With DFT-LDA, we obtain for AlZr2C (space group P63/mmc) (lattice parameters set to Ta2AlC values) a DOS near EF (about ±0.2 eV) of 0.733 states/eV per atom.

With HSE12s, we obtain for Mo2P3 (space group P-6m2) a lowest zone-center optical phonon frequency (negative if imaginary) of 153.8 cm^-1.

With MACE-MPA-0 (machine-learned potential), we obtain for SnCo2Rh (space group P4/mmm) a lowest zone-center optical phonon frequency (negative if imaginary) of 65.21 cm^-1.

Calculations on AgBi2PO6 (space group P2/m) with HSE06 hybrid DFT yield an average volume per atom of 14 Å3/atom.

Calculations on GaAuTe2 (space group P1) with HSE06 hybrid DFT (remark: doubtful: it relaxed to a cell whose proportions differ from the given one's by over 8%) yield a hole effective mass (harmonic mean over directions) of 0.712 mₑ.

Calculations on InIr4Y (space group F-43m) with DFT-LDA yield a formation energy per atom of -0.4 eV/atom.

With AM05, we obtain for Ta2C (ditantalum carbide) (space group R-3m) a DOS near EF (about ±0.2 eV) of 0.608 states/eV per atom and an average vF of 3.876 10⁵ m/s.

Calculations on Ir6CoFe2 (space group P-31m) ((0001) plane strained biaxially by +4.5%) with TM yield a DOS near EF (about ±0.2 eV) of 0.945 states/eV per atom, a degree of spin polarisation around EF of -2.69 %, a maximum atom-resolved spin moment of 2.834 μB, a ΔE vs. the undeformed cell of 101.2 meV atom⁻¹ and a mean biaxial stress (tension positive) of 24.27 GPa.

With RPA@r2SCAN, we obtain for Pd4NbTa (space group C2/m) a ΔH_mix relative to TaPd2 (Immm) and NbPd2 (Immm) of -11.39 meV atom⁻¹.

Calculations on GaIn2Zr (space group I4/mmm) with PET-OMat-S (machine-learned potential) yield a bulk modulus of 85 GPa.

With r2SCAN meta-GGA, we obtain for NiAl3Ba2Ge4 (space group C222) (remark: doubtful: it relaxed to a cell whose proportions differ from the given one's by over 8%) a formation energy per atom of -0.4 eV/atom.

With mTASK, we obtain for H4MgCdO4 (space group P1) (remark: doubtful) a hole effective mass (harmonic mean over directions) of 1.536 mₑ.

Calculations on ZnPb2SSe2 (space group Imm2) with AM05 (remark: without LO-TO splitting) yield a highest Γ-point phonon frequency of 276 cm^-1.

With TM, we obtain for ScWO4 (space group Cmmm) a DOS near EF (about ±0.2 eV) of 0.326 states/eV per atom.

Calculations on ZnBe5O6 (space group P31m) with PET-OMat-S (machine-learned potential) yield a ΔH_mix relative to BeO (P63mc) and ZnO (P63mc) of 40.04 meV atom⁻¹.

With r2SCAN meta-GGA, we obtain for PdBaSb (space group P-6m2) a DOS near EF (about ±0.2 eV) of 0.627 states/eV per atom, an average vF of 4.684 10⁵ m/s, an orientationally averaged unscreened plasma frequency of 4.156 eV, an intraband plasma energy for polarisation parallel to the basal plane of 4.984 eV, a Drude plasma energy ħω_p along the c axis of 1.468 eV and a direction-averaged ρλ of 19.23 10⁻¹⁶ Ω m².

Calculations on SnPbMg2S4 (space group P2/m) with PET-MAD-S 1.6 (machine-learned potential) yield an average volume per atom of 22 Å3/atom.

With SCAN, we obtain for Al2AsSb (space group Pmn21) a formation energy per atom of -0.4 eV/atom.

Calculations on NaAlSi (space group P-6m2) with AM05 yield a formation energy per atom of 0.1 eV/atom.

Calculations on NbRh (space group P2/m) with r2SCAN meta-GGA yield a DOS near EF (about ±0.2 eV) of 0.962 states/eV per atom.

Calculations on Pd2SrAs2 (space group I4/mmm) with OFR2 yield an average volume per atom of 20 Å3/atom.

Calculations on Al2Ga2SbAs3 (space group Pmm2) (+1.5% biaxial strain in the (001) plane, other dimensions held) with r2SCAN meta-GGA yield a lowest zone-center optical phonon frequency (negative if imaginary) of 61.47 cm^-1.

Calculations on hexagonal cadmium(II) telluride (-1% strain applied along the [0001] axis) with M11-L yield a calculated direct band gap of 2.055 eV. When CdTe (P63mc) is measured, the band gap is 1.47 eV (film, UV-Vis absorption).

Calculations on Sc2BN3 (space group C2/m) with WC (remark: doubtful: it includes the strain energy of another functional's geometry) yield a formation energy per atom of -1.4 eV/atom.